KNaTeO3 (R3c) by r2SCAN+rVV10 → net magnetic moment 0.00 μB per atom
TaAlPbBaO$_6$ (F-43m) by DFT (r2SCAN) → volume 12.4 Å³ per atom
In$_2$LaSrAs$_3$ (P2$_1$/m) by r2SCAN+rVV10 → density 5.64 g/cm³, energy above competing phases 33 meV/atom, cohesive energy 4.00 eV/atom
ZrLi$_2$N$_2$ (P-3m1) by r2SCAN, of the electrons alone → refractive index 2.610, birefringence 0.548
Ta3Nb3BeSn2 (P-62m), element: Sn by PBEsol, harmonic → lowest optical phonon at Γ (negative if imaginary) by PBEsol 96 cm⁻¹, highest phonon at Γ without the LO shift by PBEsol 648 cm⁻¹, lowest phonon among the waves that double the cell (negative if imaginary) by PBEsol 45 cm⁻¹, most imaginary phonon (negative, or 0 if there is none) by PBEsol 0 cm⁻¹, top of the phonon spectrum by PBEsol 672 cm⁻¹, mean phonon frequency by PBEsol 199 cm⁻¹
wurtzite GeSi by HSE06+D3 (remark: without LO-TO splitting) → highest zone-center phonon frequency 432 cm⁻¹ [experiment: Si0.5Ge0.5 (diamond-type random alloy, Fd-3m): highest zone-centre phonon = 490 cm⁻¹ (film, 300 K, Raman scattering)]
TeO$_2$ (P2$_1$/c) by DFT (PBEsol) → formation energy -1.06 eV per atom [experiment: TeO2 (P41212): formation enthalpy = -77.58 kcal/mol (291 K)]
CsSeCN (P4/nmm), gap: HSE06 by the Bethe-Salpeter equation (on r2SCAN's bands, from HSE06's gap) → photon energy of the first bright exciton (counted from HSE06's gap) 3.91 eV